Na2Ti2As2O in I4/mmm by BEEF-vdW => longitudinal speed of sound 5.31 km/s, transverse speed of sound 3.05 km/s, Debye temperature 373 K
cubic Laves phase CeAl2 by rVV10 => bulk modulus 70 GPa [experiment: bulk modulus = 63 GPa (C15 Laves, powder, 298 K, methanol-ethanol medium, high-pressure XRD)]
rock salt NaBr in Fm-3m, #225 by PBE0 (remark: of the electrons alone, at long wavelengths) => refractive index 1.64, birefringence 0.000 [experiment: refractive index = 1.642 (at 589 nm)]
lacunar spinel GaMo4S8 in F-43m, #216, structure from r2SCAN relaxation by G0W0@HSE06 => theoretical least direct gap 0.90 eV
B6O in R-3m by vdW-DF2 => elastic constant C33 451 GPa, elastic constant C44 180 GPa, elastic constant C66 233 GPa
alpha-NaSbS2 by vdW-DF3-opt2 => formation energy -0.74 eV per atom
columbite-(Mn) (MnNb2O6) by PBEsol => lattice constant a 14.253 Å, lattice constant b 5.715 Å, lattice constant c 5.043 Å [experiment: a = 14.424, b = 5.761, c = 5.084 Å (diffraction, on the paper's own axes)]
K2ZnSn2Se6 in P4/ncc by LAK => volume 31.5 Å³ per atom [experiment: volume = 29.55 Å³/atom (293 K, diffraction)]
dolomite CaMg(CO3)2 in R-3, #148 by revPBE+D3, Reuss's bound, as under hydrostatic pressure => bulk modulus 86 GPa [experiment: bulk modulus = 94.9 GPa (dolomite, ordered, single crystal, ultrasonic)]
GaBr3 (gallium bromide) in P2_1/c, #14 by PBE0 => formation energy -0.96 eV per atom [experiment: GaBr3 (phase not stated): formation enthalpy = -92.4 kcal/mol (298 K)]
CaF2 in Fm-3m by revPBE => lattice constant a 5.587 Å [experiment: a = 5.464 Å (298 K)]
A15 Mo3Al by r2SCAN+D3 => lattice constant a 4.923 Å [experiment: a = 4.95 Å (A15)]
sylvanite AgAuTe4 by optB86b-vdW => elastic constant C33 93.0 GPa, elastic constant C44 17.2 GPa, elastic constant C66 33.6 GPa
TlCr5Se8 (thallium chromium selenide) in C2/m, #12 by PBE0 => net magnetic moment 1.07 μB per atom
Sr(NO3)2 in Pa-3 by LAK => lattice constant a 7.748 Å [experiment: a = 7.78 Å (293 K)]
Br9 Cs3 Sb2 in P-3m1, #164 by BLYP => volume 45.2 Å³ per atom [experiment: volume = 37.80 Å³/atom (diffraction)]